crystal	symmetry	case	lab value	theory	remark	result
C12H20CoN2O12	C2/m	at a pressure of 0.5 GPa	-	optB88-vdW	-	largest spin moment on one atom 2.658 μB
MnNiV2O7	C2	-4.5% uniaxial strain along [001]	-	HSE06	not the ground state; doubtful: it relaxed to a cell whose proportions differ from the given one's by over 8%	largest spin moment on one atom 4.363 μB; energy relative to the unstrained cell 7.490 meV/atom; uniaxial stress, positive in tension -4.076 GPa
C10H8Cl2CuI2N2	P-1	+1.5% uniaxial strain along [100]	-	LDA	-	largest spin moment on one atom 0.492 μB
Cr3Ru	Pm-3n	on the lattice of Cr3Co	-	r²SCAN	-	largest spin moment on one atom 0.000 μB; Poisson's ratio (Hill average) 0.343; longitudinal speed of sound in a polycrystal 7.816 km/s; transverse speed of sound in a polycrystal 3.817 km/s; elastic Debye temperature 570.7 K
BaTaRhO6	P312	-	-	LDA	-	largest spin moment on one atom 0.981 μB
anhydrous copper nitroprusside (FeCuC5N6O)	-	-	-	LAK	-	largest spin moment on one atom 0.737 μB
NpNi2Si2	I4/mmm	+2.25% equibiaxial strain in (110)	-	PBEsol	doubtful: the result may have an error that comes from the set-up or the analysis	largest spin moment on one atom 3.261 μB
ScNi2TaO6	R3	-	-	AM05+SOC	-	largest spin moment on one atom 1.381 μB; largest orbital moment on one atom, in size 0.156 μB
Fe2TlTe3	Cmcm	ferromagnetic alignment	-	HSEsol	-	largest spin moment on one atom 2.949 μB
BaLa2MnS5	I4/mcm	↑↓↑↓ spin stacking of (101) planes	BaLa2MnS5 (I4/mcm): ordered moment 4.21 μB (for Mn, at 7 K, by neutron diffraction, on a powder)	vdW-DF-C09	-	largest spin moment on one atom 4.143 μB
Cs4RuO4	C2/m	-	-	rSCAN	-	largest spin moment on one atom 1.377 μB
TiOF	P41212	on the lattice of VOF	-	LDA	-	largest spin moment on one atom 1.051 μB
SrRuCoO6	P312	-	-	r²SCAN	-	largest spin moment on one atom 1.088 μB
CsRbCdNiF6	F-43m	ferromagnetic order	-	PBEsol	-	largest spin moment on one atom 1.667 μB
Pb2NiO3F	P4/nmm	-	-	optB86b-vdW	-	largest spin moment on one atom 0.183 μB
Cr2OSBr2	Pmmn	at a pressure of 1 GPa	-	mBEEF	-	largest spin moment on one atom 3.106 μB
NaPuCO5	P63/mmc	-	-	MVS	-	largest spin moment on one atom 3.266 μB
LuCoGaO4	Cm	at 12 GPa	-	PBEsol	-	largest spin moment on one atom 2.240 μB
Mn2CoPt	Cmmm	with the lattice vectors of Mn2CoNi	-	PBEsol	doubtful	largest spin moment on one atom 0.346 μB
SrV2MoO8	C2/m	-0.75% equibiaxial strain in (010)	-	r²SCAN	-	largest spin moment on one atom 1.381 μB; energy relative to the unstrained cell 0.728 meV/atom; mean in-plane stress, positive in tension -0.846 GPa
NdMgPO	R-3m	-	-	PBEsol	-	largest spin moment on one atom 2.859 μB
CaCo3SiGe3O12	R-3	-	-	PBE0	-	largest spin moment on one atom 2.729 μB
CrPd2O6	C2/m	↑↓↑↓ spin stacking of (010) planes	-	HSE06	-	largest spin moment on one atom 2.038 μB
KNiGaF6	P312	↑↑↓ spin order	-	PBEsol	-	largest spin moment on one atom 1.668 μB; energy relative to the parallel start -0.620 meV per Ni atom